[PBEsol] Sn3Si2Ge in Imm2, -0.5% biaxial strain parallel to (001) (remark: without LO-TO splitting): top zone-centre optical mode = 382 cm⁻¹
[MS2] MgZrPdGa in F-43m: D(E) averaged from about 0.2 eV below to about 0.2 eV above EF = 0.394 states/eV per atom, ⟨vF⟩ = 5.772 10⁵ m/s
[r2SCAN] Ti2NbSb in Ama2 (remark: doubtful): electron-phonon resistivity at 300 K = 138.9 micro-ohm cm
[HSE06] MgZnCdSnSe4 in I-4: E_f = -0.74 eV/atom
[mBEEF] LiRu2Si in Fm-3m: computed energy gap = 0.00 eV
[HSE12] Rb2HgF5 in P4/mmm (remark: without LO-TO splitting): top zone-centre optical mode = 460 cm⁻¹
[evGW@r2SCAN] Li2NaTaS4 in P-42m, +3% biaxial strain parallel to (001): computed energy gap = 6.66 eV
[HSE06] TiMoGe in P4/nmm: E_f = -0.18 eV/atom
[LDA] Ga6ScAlO12 in R-3 (remark: doubtful: it includes the strain energy of another functional's geometry): E_f = -2.44 eV/atom
[PET-OMAD-S+D3(BJ) (machine-learned potential)] InAsS3 in C2/m: V/N = 20.7 Å³/atom
[PBEsol] barium iodide (BaI2) in P-62m: V/N = 40.0 Å³/atom [observed: BaI2 (Pnma): volume = 42.18 Å³/atom (diffraction)]
[r2SCAN] ordered Cd0.25Hg0.5Zn0.25Te0.5S0.5 in Cm: E_f = -0.41 eV/atom
[r2SCAN] Sn3Si5GeC3 in Cm, -3% biaxial strain in the (001) plane (remark: without LO-TO splitting): top zone-centre optical mode = 730 cm⁻¹
[SevenNet-l3i5 (machine-learned potential)] Mg2HgZn3O6 in P3m1 (remark: without LO-TO splitting): top zone-centre optical mode = 574 cm⁻¹
[r2SCAN] La2Zn3InAl4 in Amm2: minimum optical phonon frequency ω_min at the Γ point (imaginary modes negative) = 74.70 cm⁻¹
[PET-MAD-S 1.6 (machine-learned potential)] MoPtAl2 in P4/mmm (remark: without LO-TO splitting): top zone-centre optical mode = 376 cm⁻¹
[HISS+SOC] Ba2AlSbO6 in Fm-3m: minimum optical phonon frequency ω_min at the Γ point (imaginary modes negative) = 147.6 cm⁻¹
[PET-OMat-S (machine-learned potential)] Pt5Al3 in Cmmm: Voigt–Reuss–Hill shear modulus = 79.80 GPa, E_VRH = 211.0 GPa, polycrystalline Poisson's ratio ν (Hill average) = 0.322, aggregate compressional wave velocity VP = 4.534 km/s, transverse acoustic velocity vT in polycrystalline form = 2.324 km/s, Debye temperature from elastic constants = 315.4 K
[HSE06] Ag3Cu in I4/mmm: D(E) averaged from about 0.2 eV below to about 0.2 eV above EF = 0.234 states/eV per atom, ⟨vF⟩ = 14.70 10⁵ m/s
[PBEsol] CuSi in Immm (remark: without LO-TO splitting): top zone-centre optical mode = 417 cm⁻¹
[SCAN] SrSnS2 in P4/mmm: V/N = 26.0 Å³/atom
[PBEsol] TaV2MoP4 in Pmm2: D(E) averaged from about 0.2 eV below to about 0.2 eV above EF = 0.424 states/eV per atom, Voigt–Reuss–Hill shear modulus = 132.1 GPa, E_VRH = 326.2 GPa, polycrystalline Poisson's ratio ν (Hill average) = 0.234, aggregate compressional wave velocity VP = 7.117 km/s, transverse acoustic velocity vT in polycrystalline form = 4.192 km/s
[r2SCAN] ordered Sn0.1Ge0.3Si0.6 in Imm2 (remark: without LO-TO splitting): top zone-centre optical mode = 481 cm⁻¹
[PBEsol] NiRu3Cu8 in P-3m1: E_f = 0.15 eV/atom